{"formula": "Mn2F5", "sg": "P-1, triclinic", "xc": "r2SCAN+U", "largest atomic magnetic moment [Bohr magnetons]": 4.07, "μ_0M [T]": 0.00, "lowest energy among non-FM spin configurations, referenced to FM [meV per magnetic atom]": -11}
{"formula": "A-type Y2O3", "experiment": "Y2O3 (Ia-3): volume = 15.07 Å³/atom (298 K, diffraction)", "xc": "r2SCAN+rVV10", "average volume per atom [Å^3/atom]": 13}
{"formula": "NaTi2O4", "sg": "P21/m, monoclinic", "xc": "r2SCAN+U", "formation energy from the elements [eV/atom]": -3.0}
{"formula": "Mo2MnRu4Sn", "sg": "P4/mmm, tetragonal", "xc": "DFT-r2SCAN", "compression modulus [GPa]": 226}
{"formula": "D019 Fe3Ge", "experiment": "volume = 12.21 Å³/atom (diffraction)", "xc": "DFT-r2SCAN", "average volume per atom [Å^3/atom]": 12}
{"formula": "ScHfOs2Ir6", "sg": "Amm2", "xc": "DFT-r2SCAN", "compression modulus [GPa]": 289}
{"formula": "K2PbCl6", "sg": "P21/c, monoclinic", "xc": "DFT-r2SCAN", "formation energy from the elements [eV/atom]": -1.5}
{"formula": "Ga2O3", "sg": "Pnma, orthorhombic", "case": "no spin", "experiment": "Ga2O3 (C2/m): cohesive energy = 4.94 eV per atom (heats of formation); Ga2O3 (α, R-3c): density = 6480 kg/m³", "xc": "DFT-PBE", "D_calc [g/cm³]": 6.12, "E_coh [eV/atom]": 4.41}
{"formula": "ZnS2O7", "sg": "C2, monoclinic", "xc": "DFT-HSE06", "average volume per atom [Å^3/atom]": 16}
{"formula": "CaAu4Bi", "sg": "F-43m", "xc": "DFT-r2SCAN", "total magnetic moment per atom [μB/atom]": 0.0}
{"formula": "perovskite YScO3", "xc": "DFT-r2SCAN", "shear modulus of elasticity [GPa]": 89, "modulus of elasticity [GPa]": 230}
{"formula": "NiTiF6", "sg": "R-3, rhombohedral", "xc": "r2SCAN+rVV10", "D_calc [g/cm³]": 3.86, "energy above the convex hull of competing phases [meV/atom]": -47, "E_coh [eV/atom]": 5.07}
{"formula": "Bi2HgF8", "sg": "C2/m, monoclinic", "xc": "DFT-HSE06", "calculated bandgap [eV]": 4.7}
{"formula": "Li3Ti3O7", "sg": "R3, rhombohedral", "xc": "DFT-r2SCAN", "formation energy from the elements [eV/atom]": -3.0}
{"formula": "Pt3Te2Se4", "sg": "C2/m, monoclinic", "xc": "DFT-r2SCAN", "ħω_p (minimum over directions) [eV]": 2.60, "largest principal plasma frequency [eV]": 2.93, "root-mean-square band velocity at E_F [10⁵ m/s]": 4.39, "ρλ product [10⁻¹⁶ Ω m²]": 30.1, "resistivity times electron mean free path along the axis where the product is smallest [10⁻¹⁶ Ω m²]": 28.8, "resistivity scaling figure of merit ρ_0 × λ (worst axis) [10⁻¹⁶ Ω m²]": 31.9}
{"formula": "RbRhHg4", "sg": "P4/mmm, tetragonal", "xc": "DFT-r2SCAN", "D_calc [g/cm³]": 9.16, "energy above the convex hull of competing phases [meV/atom]": 213, "E_coh [eV/atom]": 1.32, "total DOS at the Fermi energy [per eV per atom]": 0.46}